First-principles data

ordered W₀.₂₅Mo₀.₇₅Se₀.₅Te₁.₅ in P3m1, #156, +1.5% isotropic strain within the (0001) plane / rev-vdW-DF2 / calculated bandgap energy: 0.39 eV
cubic Laves phase HfV₂, +2% isotropic strain within the (001) plane / DFT (LDA) / calculated bandgap energy: 0.00 eV; vs observed: unstrained HfV2 (C15 Laves (MgCu2 type), Fd-3m): band gap 0 eV (a metal, no gap)
ordered GeS₀.₅Se₀.₅, nanosheet, +2% in-plane biaxial strain / DFT-HSE06 / calculated bandgap energy: 1.69 eV
ordered InSe₀.₅S₀.₅ in R3m, #160, uniaxial strain ∥ [0001]: +0.75% / HSE06@PBE / calculated bandgap energy: 1.17 eV
ordered GaP₀.₅As₀.₅ in Pmn2₁, #31, -1% isotropic strain within the (001) plane / HSE06@PBE (remark: doubtful: the k-points may have missed a band edge, or a crossing of bands) / calculated bandgap energy: 1.95 eV; vs observed: unstrained GaP0.5As0.5 (alloy, F-43m): band gap 2.0 eV (300 K)
Pb₂Se₂VO₈Cl in P2₁, #4, [010]–[100] shear strain: +2.25% / DFT-PBEsol / calculated bandgap energy: 1.32 eV; vs observed: unstrained Pb2Se2VO8Cl (monoclinic): band gap 2.41 eV
Pt₂NiPdGe₂Si₂ in Pm, #6 / AM05 / calculated bandgap energy: 0.00 eV
GeBi2Sb2Te7 in P3m1 / HSE06@PBE (remark: doubtful: the step to a band edge, which was taken from another method's bands, may not hold here) / calculated bandgap energy: 0.45 eV
Cr3TaCN3 in P3m1, +1.6% uniaxial strain along [0001] / WC / calculated bandgap energy: 0.00 eV
BaAl4 in I4/mmm, -3% biaxial strain in the (100) plane / DFT-PBE / calculated bandgap energy: 0.00 eV
Pb₂ZrSnO₆ in I4mm, #107 / HSE06@PBE / calculated bandgap energy: 3.42 eV
gallium phosphide in P-6m2, #187 / GW (G0W0 from PBE) / calculated bandgap energy: 1.36 eV; vs observed: GaP (F-43m): band gap 2.35 eV
ordered W₀.₅Mo₀.₅O₃, nanosheet / DFT-HSE06 / calculated bandgap energy: 2.45 eV
ordered LaGa₀.₅Al₀.₅O₃ in C2/m, #12 / DFT-PBE / calculated bandgap energy: 3.80 eV
InCu₃O₂ in Pmma, #51, 16 GPa / DFT-r2SCAN / calculated bandgap energy: 0.00 eV
MgGeO₂ in P4/nmm, #129 / DFT (LDA) / calculated bandgap energy: 1.36 eV
ScLi₂ in I4/mmm, #139, constrained to the ScAg₂ lattice / WC / calculated bandgap energy: 0.00 eV
Ta₂NbTiSi₄ in Pmm2, #25 / DFT-PBEsol / calculated bandgap energy: 0.00 eV
YMo₄N₅ in P4/mmm, #123, uniaxial strain ∥ [001]: +1.5% / DFT-PBEsol / calculated bandgap energy: 0.00 eV
rhombohedral boron nitride / DFT-r2SCAN / calculated bandgap energy: 4.65 eV; vs observed: optical gap 5.95 eV (3-layer polytype, 8 K, micro-photoluminescence)
Cd₅ZnSe₆ in C2/m, #12 / HSE06+D3(BJ) / calculated bandgap energy: 0.73 eV
Te₂MoS₉ in Cmmm, #65 / DFT-HSE06 / calculated bandgap energy: 0.00 eV
Ag₂CuNi in P4/mmm, #123, 16 GPa / DFT-r2SCAN / calculated bandgap energy: 0.00 eV
InAgSe in Pmmm, #47, 15 GPa / DFT-PBEsol / calculated bandgap energy: 0.00 eV